compound & symmetry & case & method & remark & result & lab value \\
\hline
Hf3NbCN3 & Amm2 & (001) plane strained biaxially by -1.5%, remaining dimensions unchanged & MS-PBEl & - & electronic DOS in a window of about ±0.2 eV centered on the Fermi energy 0.280 states/eV per atom & - \\
In3AlNSb3 & P3m1 & - & WC & - & calculated E_g 0.00 eV & - \\
Ba6Re2N6O & R-3 & - & PBEsol & - & spin polarisation of the electronic states near the Fermi level -1.15 %; largest atomic spin magnetic moment 0.028 Bohr magnetons & - \\
Sc3GaO6 (scandium gallium oxide) & R3 & - & HSE06 & - & calculated E_g 6.14 eV & - \\
FeAl & R-3m & - & r2SCAN & not the ground state & formation energy from the elements -0.14 eV per atom & FeAl (Pm-3m): formation enthalpy = -51.1 kJ/mol, or -0.265 eV/atom (298 K) \\
PuGa2 & P6/mmm & +2.25% biaxial strain in the (11-20) plane & PBEsol & - & volume per atom 19.7 Å³/atom & - \\
CsRbCa2P2 (cesium rubidium calcium phosphide) & P4mm & - & HSE06 & - & mass density 2.927 g/cc; average nearest-neighbour interatomic distance 3.121 angstrom; lattice parameter a 5.076 angstrom; c-axis length 7.939 angstrom; average distance from the P site to its 4 nearest neighbors 2.900 angstrom & - \\
SnGe4Si & P3m1 & - & PET-OMAD-S (machine-learned potential) & - & elastic tensor component C44 27.77 GPa; VRH Poisson's ratio 0.276; Vickers hardness H_V from an empirical formula 4.864 GPa; longitudinal acoustic velocity (polycrystalline average) 4.555 km s⁻¹; transverse elastic wave velocity in the polycrystal 2.532 km s⁻¹; Debye temperature from elastic constants 290.7 K & - \\
Mg3Nb2O8 & C2/m & -3% uniaxial strain along [100], other dimensions held & HSE06 & - & calculated E_g 5.90 eV & - \\
Sr3SnSe & Pm-3m & - & r2SCAN & - & mass density 3.935 g/cc; average nearest-neighbour interatomic distance 3.136 angstrom; lattice parameter a 5.792 angstrom; average distance from the Se site to its 6 nearest neighbors 2.896 angstrom & - \\
Zr6WSb2 (zirconium tungsten antimonide) & P-62m & - & optB86b-vdW & - & formation energy from the elements -0.42 eV per atom & - \\
Ca3CdO4 (calcium cadmium oxide) & Pmmm & - & r²SCAN+rVV10 & doubtful: it includes the strain energy of another functional's geometry & formation energy from the elements -2.82 eV per atom & - \\
TaPd12 intermetallic & Im-3 & - & r2SCAN & - & electronic DOS in a window of about ±0.4 eV centered on the Fermi energy 1.104 states/eV per atom; G_Hill 43.78 GPa; E_Hill 121.0 GPa; elastic tensor component C11 250.9 GPa; elastic tensor component C12 131.2 GPa; elastic tensor component C44 35.46 GPa & - \\
C10H6Cl2N2S2 & P-1 & at p = 2 GPa & GW (G0W0@r²SCAN) & - & calculated min. direct gap 4.104 eV & - \\
Ta3TiMn8Al4 intermetallic & Pm-3m & - & PBEsol+SOC & - & electronic DOS in a window of about ±0.4 eV centered on the Fermi energy 0.757 states/eV per atom; largest atomic spin magnetic moment 1.282 Bohr magnetons; maximum absolute m_orb over all atomic sites 0.028 Bohr magnetons & - \\
GaBAs2 & P-4m2 & - & PBEsol & - & elastic tensor component C33 181.4 GPa; elastic tensor component C44 80.04 GPa; VRH Poisson's ratio 0.219; Vickers hardness H_V from an empirical formula 10.13 GPa; longitudinal acoustic velocity (polycrystalline average) 5.897 km s⁻¹; transverse elastic wave velocity in the polycrystal 3.536 km s⁻¹ & - \\
TiNiPtCu intermetallic & Pmmm & at p = 6 GPa & HSE06 & - & electronic DOS in a window of about ±0.2 eV centered on the Fermi energy 0.535 states/eV per atom; ⟨v_F⟩ 3.814 10⁵ m/s & - \\
FeB2 & P6/mmm & - & PBEsol & - & electronic DOS in a window of about ±0.2 eV centered on the Fermi energy 0.648 states/eV per atom; ⟨v_F⟩ 3.402 10⁵ m/s; spin polarisation of the electronic states near the Fermi level -46.91 %; G_Hill 144.0 GPa; E_Hill 374.2 GPa; elastic tensor component C11 588.6 GPa & - \\
Al5P2AsSb2 & I-4m2 & - & PBEsol & doubtful & average ε_∞ 10.26; zero-frequency electronic refractive index (directional average) 3.203 & - \\
Mg2Pb3S4Se & Imm2 & - & r2SCAN & - & formation energy from the elements -0.85 eV per atom & - \\
RuIn2 intermetallic & P4/mmm & - & LDA & - & electronic DOS in a window of about ±0.4 eV centered on the Fermi energy 0.483 states/eV per atom & - \\
CdY & Pm-3m & - & PET-MAD-S 1.6 (machine-learned potential) & - & volume per atom 26.1 Å³/atom & volume = 25.72 Å³/atom (diffraction) \\
Pb2SiC & R3m & - & PBEsol & - & calculated E_g 0.00 eV & - \\
TeSbCl & P3m1 & - & r²SCAN-L & - & calculated E_g 1.29 eV & - \\
MgCdSi2As4 & Ama2 & - & r2SCAN & - & formation energy from the elements -0.20 eV per atom & - \\
CrAu3 & I4/mmm & - & LDA & - & net magnetization 0.00 μ_B/atom & - \\
Hf3Zr3CoBi2 & P-62m & -1% biaxial strain in the (0001) plane & r2SCAN & - & relative change in the (0001) interplanar spacing 0.996 % & - \\
fluorite-type SiO2 & Fm-3m & - & PBEsol & - & E − E(Pa-3) 711.1 meV atom⁻¹ & - \\
MgAlGaHfO6 & R3 & - & r2SCAN & - & G_Hill 98.95 GPa; E_Hill 254.6 GPa; elastic tensor component C11 376.8 GPa; elastic tensor component C12 167.1 GPa; elastic tensor component C13 109.1 GPa & - \\
beta-MoGe2 & I4/mmm & - & WC & - & electronic DOS in a window of about ±0.2 eV centered on the Fermi energy 0.242 states/eV per atom; ⟨v_F⟩ 3.963 10⁵ m/s & - \\
AgCuHgGeTe4 & P1 & - & PBEsol & - & volume per atom 29.7 Å³/atom & - \\
Mg2SnS4 (magnesium tin sulfide) & I-42m & - & HSE06 & - & calculated E_g 3.68 eV & Mg2SnS4 (orthorhombic, Pnma): band gap = 2.05 eV (approximate) \\